DFT results

Compound	Space group	Case	measured	Method	Remark	Result
wurtzite SiGe	P6_3mc	+1.2% uniaxial strain along [11-20]	-	GFN1-xTB (tight binding)	-	lowest optical phonon at the zone centre (negative if imaginary) 62.61 cm⁻¹
WMoO6	P21	-2.25% uniaxial strain along [010]	-	PET-MAD-S 1.6 (machine-learned potential)	-	volume 13.6 Å³ per atom
ScGaO3	R3c	+1% biaxial strain in the (0001) plane	-	PET-MAD-S 1.6+D3(BJ) (machine-learned potential)	-	energy relative to the unstrained cell 2.676 meV/atom; mean in-plane stress, positive in tension 4.005 GPa
rhombohedral Ni2PtCo2	R3m	-	-	EAM (force field)	without LO-TO splitting	highest zone-center phonon 301 cm⁻¹
SrRuO3	I4/mcm	-	-	SevenNet-0 (machine-learned potential)	-	energy relative to the Cmcm structure -28.60 meV/atom
Hf5ZrN6	P2/m	+3.38% shear strain between [010] and [001]	-	PET-MAD-S 1.6 (machine-learned potential)	-	energy relative to the unstrained cell 7.476 meV/atom; shear stress 6.037 GPa
tetragonal Zn5S4Te	I-4m2	-	-	PBEsol	-	density 4.647 g/cm³; mean distance to the nearest neighbour 2.363 Å; lattice constant a 3.905 Å; lattice constant c 27.32 Å; mean distance from the Zn site to its 4 nearest neighbours 2.386 Å
ZrVN2	Imm2	-	-	PET-OMat-S (machine-learned potential)	-	bulk modulus 242 GPa
orthorhombic SnCu4FeLa	Pnma	-	-	PBE	-	formation energy -0.15 eV per atom
cubic Cr4AlCuS8	F-43m	at 9 GPa	Cr4AlCuS8 (F-43m) at ambient pressure: ordered moment 2.2 μB (for Cr, 2 K, powder neutron diffraction)	PBE	-	largest spin moment on one atom 2.826 μB
Cu2V2O7	C2/m	+3.38% shear strain between [100] and [010]	-	PBE	-	mean distance to the nearest neighbour 1.748 Å; shortest distance from V to its first shell of neighbours 1.683 Å; longest distance from V to its first shell of neighbours 1.786 Å
rhombohedral Sn2ZnCdO6	R3	-	-	PBEsol	-	bulk modulus 148 GPa
monoclinic ScLiTe4	P2_1/c	-	-	MACE-MPA-0+D3(BJ) (machine-learned potential)	-	volume 27.5 Å³ per atom
orthorhombic Ru3TiO8	Immm	-0.8% biaxial strain in the (001) plane	-	LAK	-	density of states within about 0.4 eV of the Fermi level 0.603 states/eV per atom
Fe14CoNi	Cmmm	+1% biaxial strain in the (001) plane	-	PBEsol	-	magnetic moment 2.22 μB per atom
monoclinic yttrium niobate (YNbO4)	P2/c	-	-	PBEsol	-	bulk modulus 161 GPa
orthorhombic V2Ti3ZrN6	Pmm2	+1.6% biaxial strain in the (001) plane	-	GFN1-xTB (tight binding)	-	energy relative to the unstrained cell 7.011 meV/atom; mean in-plane stress, positive in tension 7.359 GPa
monoclinic In2CdSe2Te2	C2	+3% uniaxial strain along [100], other dimensions held	-	LDA	-	electron effective mass 0.08 electron masses
HfTiSi2C4	P3m1	+3% biaxial strain in the (0001) plane	-	vdW-DF-cx	-	volume 12.9 Å³ per atom
cubic magnesium phosphide	-	-	-	r2SCAN	-	hole mass (harmonic mean over directions) 0.520 m_e
trigonal Ge2SeTe	P3m1	+1.5% uniaxial strain along [11-20]	-	PBEsol	-	energy relative to the unstrained cell 1.215 meV/atom; uniaxial stress, positive in tension 1.166 GPa
trigonal ReTaS3Se	P3m1	-	-	PBE+D3(BJ)	-	density 8.237 g/cm³; mean distance to the nearest neighbour 2.446 Å; lattice constant a 3.275 Å; lattice constant c 11.77 Å; mean distance from the Ta site to its 6 nearest neighbours 2.461 Å
YFeO3	P63/mmc	+4.5% biaxial strain in the (0001) plane, other dimensions held	-	LDA	not the ground state; doubtful	energy relative to the unstrained cell 41.74 meV/atom; mean in-plane stress, positive in tension 12.23 GPa
monoclinic Mo2Sn2S3Te5	Pm	-	-	LDA	doubtful: it includes the strain energy of another functional's geometry	formation energy -0.31 eV per atom
WSeTe	-	two-dimensional (2D) nanosheet	-	RPBE	-	theoretical smallest direct gap 1.149 eV
orthorhombic AlMn2P2	Cmmm	-	-	LDA	doubtful: it includes the strain energy of another functional's geometry	formation energy 0.01 eV per atom
monoclinic MoPAs	Cm	+1.6% uniaxial strain along [100]	-	SevenNet-0 (machine-learned potential)	-	volume 16.0 Å³ per atom
MnTe2	Pa-3	-	-	PBEsol	-	magnetic moment 0.36 μB per atom
γ-molybdenum monocarbide	P-6m2	-	-	MS2	-	density of states within about 0.2 eV of the Fermi level 0.199 states/eV per atom; mean Fermi velocity 5.630 10⁵ m/s; Drude plasma energy (mean over directions) 4.072 eV; Drude plasma energy (in the basal plane) 4.224 eV; Drude plasma energy (along c) 3.750 eV; resistivity times mean free path, ρλ (mean over directions) 17.59 10⁻¹⁶ Ω m²
tetragonal HgCdSe2	P-4m2	-	-	LDA	-	volume 27.5 Å³ per atom
orthorhombic NiCo2Fe3	Cmmm	-0.5% uniaxial strain along [010]	-	PBE	-	lattice constant a 3.884 Å; lattice constant b 11.64 Å; lattice constant c 3.042 Å; density 8.308 g/cm³; mean distance to the nearest neighbour 2.456 Å; shortest distance from Co to its first shell of neighbours 2.444 Å
orthorhombic cadmium sulfate (CdSO4)	Cmcm	-	-	LDA+U	-	electron effective mass 0.43 electron masses